Calculated properties

Q: What does SevenNet-0 (machine-learned potential) give for PtCuAgSb [F4̄3m] (remark: doubtful: the cell is unstable against strain in DFT)?
A: The elastic constant C11 is 104.6 GPa, the elastic constant C12 is 125.1 GPa and the elastic constant C44 is 17.50 GPa.

Task: estimate the r2SCAN+D3(BJ) result for Ba₂Al₂O₅ [C2/m].
Answer: theoretical VBM–CBM gap 4.21 eV

Q: What does DFT-PBEsol give for Cs₂CaCd₂Se₄ [C2/m] ((010) biaxial strain, ε = -3%)?
A: The lowest ω_opt(Γ) (< 0 if imaginary) is 47.91 cm-1, the ⟨ε_∞⟩ is 5.617 and the n_avg (long-wavelength limit, mean over directions) is 2.370.

Q: What does hybrid DFT (HSE06) give for MgCd4Se3Te2 [R3m]?
A: The effective mass of electrons is 0.13 mₑ.

Q: What does DFT (r2SCAN) give for Hf3ZrB2S2 [P3m1]?
A: The ρ is 9.228 g cm⁻³, the mean nearest-neighbour distance is 2.450 Å, the lattice parameter along the a axis is 3.486 Å, the c lattice constant is 12.18 Å and the average distance from the B site to its 6 nearest neighbors is 2.377 Å.

Task: estimate the PET-OMAD-S (machine-learned potential) result for Ag₂Hg₂Sc₂TeS₅ [P1].
Answer: formation energy from the elements -0.73 eV per atom

Q: What does DFT-PBEsol give for rhombohedral KNbO3 [R3m]?
A: The lowest ω_opt(Γ) (< 0 if imaginary) is 176.7 cm-1, the ⟨ε_∞⟩ is 5.521, the n_avg (long-wavelength limit, mean over directions) is 2.350 and the birefringence (n_e − n_o) is -0.091.
In the lab, KNbO3 (Amm2) shows an electronic permittivity of 4.69. In the lab, KNbO3 (amorphous) shows a refractive index of 2.119 (barrier layer amorphised by He ion implantation, waveguide mode profiling). In the lab, KNbO3 (orthorhombic, Amm2) shows a size of the birefringence of 0.1789 (single crystal, at 532 nm).

Q: What does SevenNet-0 (machine-learned potential) give for CuSc₂O [R3m] (remark: without LO-TO splitting)?
A: The top zone-centre optical mode is 363 cm-1.

Task: estimate the HSE12s result for Y₃As₂ [R3̄m] (remark: without LO-TO splitting).
Answer: top zone-centre optical mode 209 cm-1

Q: What does DFT-PBEsol give for Si [C2/m] (+1% uniaxial strain along [100])?
A: The cell volume per atom is 20.9 Å3/atom.
As measured, unstrained Si (Fd-3m) has a volume of 20.02 Å³/atom (298 K, diffraction).

Q: What does hybrid DFT (HSE06) give for In₃Ga₄P₆As [R3m]?
A: The theoretical minimum direct energy gap is 1.529 eV.

Task: estimate the DFT-PBEsol result for SrYAgS₃ [Cmcm].
Answer: lowest ω_opt(Γ) (< 0 if imaginary) 48.09 cm-1, ⟨ε_∞⟩ 6.768 and n_avg (long-wavelength limit, mean over directions) 2.601

Q: What does rSCAN give for Sc₂CF₂ [P3̄m1]?
A: The theoretical minimum direct energy gap is 1.703 eV.

Q: What does DFT-PBEsol give for TaVTi₄Ga₂ [I4/mmm] ((001) biaxial strain, ε = +2%)?
A: The magnetic moment per atom is 0.19 μ_B/atom.

Task: estimate the r2SCAN+D3(BJ) result for Pt3TeS2Se3 [Cm] (-1% uniaxial strain along [010]).
Answer: longest S–neighbour distance in the first coordination sphere 2.444 Å and average transverse strain 0.650 %

Q: What does DFT-PBEsol give for MgZn₃Se₂Te₂ [Cm] (remark: without LO-TO splitting)?
A: The top zone-centre optical mode is 280 cm-1.